{"formula": "trigonal BGaP2", "sg": "P3m1, trigonal", "case": "under biaxial strain of +2% in the (0001) plane", "xc": "MS2", "computed band-gap energy [eV]": 0.91}
{"formula": "MoP", "sg": "P-6m2", "case": "at 2 GPa", "xc": "DFT-PBEsol", "V/N [Å^3/atom]": 14.0, "expt.": "MoP (P-6m2) at ambient pressure: volume 14.35 Å³/atom (diffraction)"}
{"formula": "tetragonal Al2RhTa", "sg": "P4/mmm, tetragonal", "xc": "DFT-PBEsol", "⟨ρλ⟩ (orientational average) [10⁻¹⁶ Ω m²]": 10.99, "basal-plane resistivity scaling figure of merit (ρ0λ) [10⁻¹⁶ Ω m²]": 9.712, "c-axis resistivity–mean free path product [10⁻¹⁶ Ω m²]": 14.91, "VRH Poisson's ratio": 0.316, "longitudinal acoustic velocity (polycrystalline average) [km/s]": 5.509, "polycrystalline transverse sound velocity [km/s]": 2.855}
{"formula": "2H-MoSSe", "sg": "P63mc, hexagonal", "xc": "GFN1-xTB (tight binding)", "remark": "doubtful: it relaxed to a cell whose proportions differ from the given one's by over 8%", "computed smallest direct gap [eV]": 1.271}